Calculated properties

1. Sc$_{2}$Hf$_{2}$O$_{7}$ (Fd$\bar{3}$m): r²SCAN crystal density 7.074 g cm⁻³, mean nearest-neighbour (NN) spacing 2.085 Å, unit-cell parameter a 10.16 Å, mean bond length between the Hf site and its 6 nearest neighbours 2.042 Å
2. Sr$_{2}$Ti$_{2}$Sb$_{2}$OF$_{2}$ (I4/mmm), +2.25% biaxial strain in the (001) plane: PET-OMat-S (machine-learned potential) (remark: without LO-TO splitting) highest Γ-point phonon frequency 388 cm^-1
3. ZrTeSe4 (C2/m), +1.5% biaxial strain in the (100) plane: PBE0-1/3 computed E$_{g}$ 2.03 eV
4. Ge$_{4}$Si$_{7}$C (P3m1): GGA-PBEsol enthalpy of formation 0.22 eV atom⁻¹
5. MoMnBr$_{5}$ (C2/c): vdW-DF-C09 largest local magnetic moment (spin contribution) 4.472 Bohr magnetons
6. GeBr$_{4}$ (I$\bar{4}$2m), at 6 GPa: r2SCAN+D3(BJ)-ATM computed direct gap E$_{g}$,dir 2.869 eV
7. Li$_{2}$MgSn (F$\bar{4}$3m): GGA-PBEsol V/N 19.1 A^3/atom
8. ordered Hf$_{2}$CTe$_{0.5}$Se$_{0.5}$ (P$\bar{6}$m2): rVV10 (remark: doubtful: it includes the strain energy of another functional's geometry) enthalpy of formation -0.93 eV atom⁻¹
9. ordered PbS$_{0.2}$Se$_{0.8}$ (C2/m): r²SCAN (remark: doubtful) hole effective mass (harmonic mean over directions) 0.139 m0
10. MnRhNiAl (Pmmm): HSE (remark: doubtful: it includes the strain energy of another functional's geometry) enthalpy of formation -0.75 eV atom⁻¹
11. Ba2FeF6 (I4/mmm): mBEEF computed E$_{g}$ 1.07 eV
12. H$_{6}$NiO$_{3}$F$_{3}$ (R3m): GGA-PBEsol enthalpy of formation -1.32 eV atom⁻¹
13. C$_{2}$H$_{5}$O$_{3}$Re (P2$_{1}$/c), at 6 GPa: SG4 computed direct gap E$_{g}$,dir 3.378 eV
14. BaHfS$_{4}$ (C2/c): MGGAC computed E$_{g}$ 2.44 eV
15. gamma-TiCu (P4/nmm), +1.5% shear strain between [001] and [100]: MACE-MPA-0 (machine-learned potential) E$_{strain}$ 0.858 meV/atom, shear component of the stress tensor 1.272 GPa
16. B2 TiRu: GGA-PBEsol reflectivity at 589 nm 59.11 %, k at 589 nm 3.567, index of refraction at 193 nm 0.864
17. Si3C4 (C2/m), +4.5% shear strain between [100] and [010]: HSE mean nearest-neighbour (NN) spacing 1.695 Å, minimum first-shell distance around C 1.560 Å, first-shell C bond distance (max.) 1.919 Å
18. ZrNiGe (Pnma), +3% uniaxial strain along [100]: GGA-PBEsol V/N 15.5 A^3/atom
19. LiC$_{2}$Se$_{2}$ (C2/m): GW (G₀W₀@r2SCAN) computed direct gap E$_{g}$,dir 1.848 eV
20. AuZn$_{5}$ (P$\bar{6}$2m): PET-MAD-S 1.6 (machine-learned potential) lowest optical phonon frequency at Γ (imaginary shown as negative) 79.93 cm^-1
21. Si5Ge6C (Pm): r²SCAN enthalpy of formation 0.18 eV atom⁻¹
22. wurtzite MgS: PET-OMAD-S (machine-learned potential) V/N 22.5 A^3/atom [experiment: MgS (Fm-3m): volume 17.61 Å³/atom (diffraction)]
23. InB6N4P3 (Imm2): DFT-LDA computed E$_{g}$ 0.27 eV
24. RbMnCl3 (P4/mbm), spins 120° spiral: HSE net spin moment 0.00 μB/atom
25. Sr$_{4}$In$_{2}$N (I4$_{1}$/amd): GGA-PBEsol DOS within ~0.4 eV of E$_{F}$ 0.462 states/eV per atom
26. CaAl$_{2}$As$_{2}$ (P6$_{3}$/mmc): PET-OMat-S (machine-learned potential) C44 38.88 GPa, Hill-averaged Poisson ratio 0.209, longitudinal wave velocity of the polycrystalline aggregate 5.740 km/s, polycrystalline transverse sound velocity 3.480 km/s, θ$_{D}$^el 398.6 K
27. Tl$_{2}$ZnF$_{4}$ (I4/mmm): r²SCAN V/N 16.7 A^3/atom
28. Ba5YC6 (C2/m), at 2 GPa: GGA-PBEsol change in cell volume -3.811 %
29. ZrSi$_{2}$ (P6$_{2}$22): HSE DOS within ~0.2 eV of E$_{F}$ 0.313 states/eV per atom
30. ScWCo (Imma): r²SCAN DOS within ~0.2 eV of E$_{F}$ 0.619 states/eV per atom
31. SnGeS$_{3}$ (P$\bar{3}$1m), on the lattice of SnGeSe3: rev-vdW-DF2 reflectivity at 589 nm 28.04 %, index of refraction at 589 nm 2.917, k at 589 nm 0.934, index of refraction at 193 nm 1.523, k at 193 nm 1.965
32. ε-FeSi (P2$_{1}$3), -4.5% biaxial strain in the (110) plane, other dimensions held: r²SCAN strong-absorption edge at α = 10 × 10⁴ cm⁻¹ 0.832 eV, reflectivity at 589 nm 47.73 %, index of refraction at 589 nm 4.481, k at 589 nm 2.062, index of refraction at 193 nm 2.906, k at 193 nm 2.058